{"compound": "B2 ZnY", "space_group": "Pm3̄m, No. 221", "experimental value": "C11 = 94 GPa, C12 = 46.5 GPa (single crystal, single-crystal measurement), C44 = 47.3 GPa (single crystal, single-crystal measurement)", "method": "PET-OMAD-S (machine-learned potential)", "shear modulus (Hill average) [GPa]": 30.30, "Young's modulus (Hill average) [GPa]": 77.68, "elastic constant C11 [GPa]": 83.12, "elastic constant C12 [GPa]": 47.38, "elastic constant C44 [GPa]": 43.17, "Poisson's ratio (Hill average)": 0.282}
{"compound": "anatase hafnia", "experimental value": "HfO2 (P21/c): volume = 11.53 Å³/atom (diffraction)", "method": "CHGNet 0.3.0 (machine-learned potential)", "volume [Å³ per atom]": 14}
{"compound": "CuAlTi2O6", "space_group": "R3", "system": "-1.2% biaxial strain in the (0001) plane", "method": "PBEsol", "remark": "doubtful", "mean electronic relative permittivity": 9.574, "long-wavelength refractive index (mean over directions)": 3.094}
{"compound": "W2SSe2Te", "space_group": "Cm", "system": "+3.6% shear strain between [001] and [010]", "method": "r²SCAN+D3(BJ)", "calculated smallest direct gap [eV]": 1.362}
{"compound": "Al₂GeSiO₇", "space_group": "Cm, No. 8", "method": "PBE", "volume [Å³ per atom]": 11}
{"compound": "zinc-blende SiGe", "space_group": "F-43m", "experimental value": "Si0.5Ge0.5 (diamond-type random alloy, Fd-3m): highest zone-centre phonon = 490 cm⁻¹ (film, 300 K, Raman scattering)", "method": "PBEsol", "remark": "without LO-TO splitting", "highest zone-center phonon frequency [cm⁻¹]": 406}
{"compound": "zirconium monosilicide", "space_group": "Fm3̄m, No. 225", "method": "SevenNet-l3i5 (machine-learned potential)", "bulk modulus [GPa]": 132}
{"compound": "rhodium dioxide", "system": "nanosheet, -1% biaxial strain in its plane", "method": "PBE", "remark": "without LO-TO splitting", "highest zone-center phonon frequency [cm⁻¹]": 541}